Simulation summary

With r²SCAN+D4+SOC, we obtain for cubic TlNaFr₂F₆ (Fm3̄m, No. 225) a hole conductivity effective mass (directional harmonic mean) of 1.322 m_e.

With WC, we obtain for cubic RuVAs (F4̄3m, No. 216) (remark: doubtful: the gap is so narrow that the bands may be crossed or inverted) a calculated minimum vertical band gap of 1.159 eV.

With r²SCAN, we obtain for cubic Ga₄AsBi₃ (P4̄3m, No. 215) an electronic DOS in a window of about ±0.2 eV centered on the Fermi energy of 0.048 states/eV per atom.

Calculations on cubic HfSr₆O₈ (Fm3̄m, No. 225) with SevenNet-0 (machine-learned potential) yield a volume per atom of 17.7 A^3/atom.

Calculations on monoclinic CdPb₂S₂Te (Cm, No. 8) with GGA-PBEsol yield a volume per atom of 26.0 A^3/atom.

With PBE0, we obtain for K2ZrCl2I4 (C2/m) a calculated minimum vertical band gap of 3.479 eV.

With r²SCAN, we obtain for tetragonal SnNiCuAgTe₄ (I4̄, No. 82) (remark: without LO-TO splitting) a maximum zone-center phonon frequency (no LO-TO splitting) of 215 cm^-1.

With r²SCAN+D3(BJ), we obtain for rhombohedral As₃SbSe₂Te₄ (R3m, No. 160) a heat of formation of -0.02 eV per atom.

Calculations on orthorhombic Rh₂IrTa₃Zr₆ (Cmmm, No. 65) with GGA-PBEsol yield a heat of formation of -0.38 eV per atom.

With GGA-PBEsol, we obtain for tetragonal BaKSeI (P4/mmm, No. 123) a lowest optical phonon frequency at Γ (imaginary shown as negative) of 35.86 cm^-1, an average high-frequency dielectric constant of 4.310, a directionally averaged lattice thermal conductivity κ_L at room temperature of 2.767 W/m·K, a lattice thermal conductivity perpendicular to the c axis at room temperature of 3.160 W/m·K, a c-axis κ_lat at room temperature of 1.980 W/m·K and an average lattice thermal conductivity of the isotopically pure crystal at room temperature of 2.775 W/m·K.

With GGA-PBEsol, we obtain for monoclinic InAl₃S₄Se₂ (Cm, No. 8) a volume per atom of 25.5 A^3/atom.

With GFN1-xTB (tight binding), we obtain for orthorhombic ordered AlP₀.₂₅As₀.₇₅ (Amm2, No. 38) a lowest optical phonon frequency at Γ (imaginary shown as negative) of 47.90 cm^-1.

With EAM (force field), we obtain for tetragonal PtNiMo₂Ti₈ (I4/mmm, No. 139) (remark: doubtful: the cell and its end members may not have kept one structure) an alloy formation enthalpy from the P4/mmm parent compounds Ti₄MoNi and Ti₄MoPt of 2.703 meV per atom.

Calculations on trigonal Al₂GaN₃ (P3m1, No. 156) (-3% uniaxial deformation along [0001]) with HSE yield a calculated minimum vertical band gap of 4.578 eV. Experimentally, Al2GaN3 (alloy, P63mc) has a band gap of 4.87 eV (film, optical transmittance and reflectance).

Calculations on HfZr3Cu2 (P4mm) with r²SCAN yield an electron-phonon resistivity at 300 K of 35.4 μΩ-cm.

With MACE-MPA-0 (machine-learned potential), we obtain for orthorhombic Cu₃Pt₂Co (Cmcm, No. 63) a polycrystalline transverse sound velocity of 2.147 km s⁻¹ and a Θ_D (elastic) of 303.7 K.

With GGA-PBEsol, we obtain for rhombohedral LuCsSeTe (R3m, No. 160) a calculated VBM–CBM gap of 1.10 eV.

Calculations on gamma-AlTi (-3% uniaxial deformation along [001]) with EAM (force field) yield a volume per atom of 16.6 A^3/atom.

With LDA, we obtain for trigonal MoWS₃Se (P3m1, No. 156) (under 1 GPa) a volume per atom of 17.2 A^3/atom.

With GGA-PBEsol, we obtain for GaAl3PSb3 (R3m) a Θ_D (elastic) of 295.3 K.

With MACE-MPA-0 (machine-learned potential), we obtain for trigonal In₂SrBa₂ (P3̄m1, No. 164) a volume per atom of 43.6 A^3/atom.

With rev-vdW-DF2, we obtain for trigonal BTe (P3̄m1, No. 164) a calculated VBM–CBM gap of 1.44 eV.

With rVV10, we obtain for monoclinic Mo₂SSe₂Te (Pm, No. 6) ((001) plane strained biaxially by +1%) a lowest optical phonon frequency at Γ (imaginary shown as negative) of 97.17 cm^-1.

With PET-OMAD-S (machine-learned potential), we obtain for orthorhombic Zr₂Ba₂AsP (Imma, No. 74) (remark: without LO-TO splitting) a maximum zone-center phonon frequency (no LO-TO splitting) of 273 cm^-1.